First-principles data

According to r2SCAN meta-GGA, ordered Hf0.5Ti2.5Mn2 [P4/mmm] has a Curie temperature of 718 K, a mean-field transition temperature TMF of 983 K, a Curie–Weiss θ of 980 K and an energy span of the magnon dispersion of 432 meV.
In experiments on CsEuF3 (Pm-3m), the Curie-Weiss temperature is -5 K. At the r2SCAN+U level, cubic perovskite CsEuF3 shows a Curie temperature of 2.1 K, a mean-field transition temperature TMF of 2.9 K, a Curie–Weiss θ of 2.9 K, an energy span of the magnon dispersion of 0.42 meV, a magnon stiffness constant D of 0.86 meV Å² and an Aex of 0.02 pJ/m.
According to r2SCAN meta-GGA, L12 Pd3Au [Pm-3m] has a Curie temperature of 66 K, a mean-field transition temperature TMF of 91 K, a Curie–Weiss θ of 91 K and an energy span of the magnon dispersion of 389 meV.
According to r2SCAN meta-GGA, NiRh4 [Immm] has a Curie temperature of 231 K, a mean-field transition temperature TMF of 321 K, a Curie–Weiss θ of 313 K and an energy span of the magnon dispersion of 368 meV.
According to r2SCAN meta-GGA, Hf4Fe2Ga5 [P2/m] has a Curie temperature of 195 K.
According to r2SCAN meta-GGA, Ag2NiRhF8 [P2/m] has a Curie temperature of 76 K, a magnon stiffness constant D of 286 meV Å² and an Aex of 0.69 pJ/m.
At the r2SCAN meta-GGA level, WNi2Ir2 [C2/m] shows a Curie temperature of 73 K, a mean-field transition temperature TMF of 86 K, a Curie–Weiss θ of 86 K and an energy span of the magnon dispersion of 193 meV.
At the r2SCAN meta-GGA level, Ba2CuOsO6 [I4/mmm] shows a Curie temperature of 179 K, an energy span of the magnon dispersion of 124 meV, a magnon stiffness constant D of 193 meV Å² and an Aex of 1.6 pJ/m.
At the r2SCAN+U level, EuGa2As2O7 [R32] shows a Curie temperature of 0.56 K, a mean-field transition temperature TMF of 0.93 K, a Curie–Weiss θ of 0.93 K, an energy span of the magnon dispersion of 0.10 meV, a magnon stiffness constant D of 0.21 meV Å² and an Aex of 0.00 pJ/m.
According to r2SCAN+U, Pb2EuI6 [R-3m] has a Curie temperature of 3.0 K, a mean-field transition temperature TMF of 6.5 K, a Curie–Weiss θ of 6.5 K and an energy span of the magnon dispersion of 0.72 meV.
According to r2SCAN meta-GGA, Y12Co6Zn [Im-3] has a Curie temperature of 176 K.
According to r2SCAN meta-GGA, Na2Tl3OsO6 [C2/m] has a Curie temperature of 148 K, a magnon stiffness constant D of 589 meV Å² and an Aex of 1.3 pJ/m.
According to r2SCAN meta-GGA, Ca2CrNi3P4 [P-4m2] has a Curie temperature of 336 K, a magnon stiffness constant D of 392 meV Å² and an Aex of 2.8 pJ/m.
At the r2SCAN meta-GGA level, iridium oxide [Pa-3] shows a Curie temperature of 112 K, a magnon stiffness constant D of 80 meV Å² and an Aex of 0.70 pJ/m.
At the r2SCAN meta-GGA level, AlRhO2 [P6_3/mmc] shows a Curie temperature of 84 K, a magnon stiffness constant D of 238 meV Å² and an Aex of 0.87 pJ/m.
At the r2SCAN meta-GGA level, Y3VPt12 [P4/mmm] shows a Curie temperature of 66 K, a mean-field transition temperature TMF of 167 K, a Curie–Weiss θ of 167 K and an energy span of the magnon dispersion of 207 meV.
Experiment gives Eu2MgH6 (P-3m1) a Curie temperature of 31.6 K. At the r2SCAN+U level, Eu2MgH6 [P-3m1] shows a Curie temperature of 52 K, a mean-field transition temperature TMF of 69 K, a Curie–Weiss θ of 69 K, an energy span of the magnon dispersion of 8.3 meV, a magnon stiffness constant D of 13 meV Å² and an Aex of 0.71 pJ/m.
According to r2SCAN+U, Eu2ScSbO6 [Fm-3m] has a Curie temperature of 6.6 K, a mean-field transition temperature TMF of 8.1 K, a Curie–Weiss θ of 8.1 K, an energy span of the magnon dispersion of 0.80 meV, a magnon stiffness constant D of 2.2 meV Å² and an Aex of 0.09 pJ/m.
At the r2SCAN meta-GGA level, Ca4LaZn5 [P4/mmm] shows a Curie temperature of 23 K, a mean-field transition temperature TMF of 60 K and a Curie–Weiss θ of 60 K.
At the r2SCAN meta-GGA level, Sr2PtInO6 [Fm-3m] shows a Curie temperature of 67 K, a mean-field transition temperature TMF of 123 K, a Curie–Weiss θ of 123 K and an energy span of the magnon dispersion of 112 meV.
According to r2SCAN meta-GGA, ZrMnGe [P-62m] has a Curie temperature of 466 K, a mean-field transition temperature TMF of 749 K, a Curie–Weiss θ of 749 K, an energy span of the magnon dispersion of 269 meV, a magnon stiffness constant D of 494 meV Å² and an Aex of 11 pJ/m.
According to r2SCAN meta-GGA, Ti3Ni2RhGa3 [P-62m] has a Curie temperature of 50 K.
According to r2SCAN meta-GGA, TiPdP [Pnma] has a Curie temperature of 138 K, a magnon stiffness constant D of 138 meV Å² and an Aex of 1.0 pJ/m.
At the r2SCAN+U level, FrEuF3 [Pm-3m] shows a Curie temperature of 2.2 K, a mean-field transition temperature TMF of 3.0 K, a Curie–Weiss θ of 3.0 K, an energy span of the magnon dispersion of 0.43 meV, a magnon stiffness constant D of 0.88 meV Å² and an Aex of 0.02 pJ/m.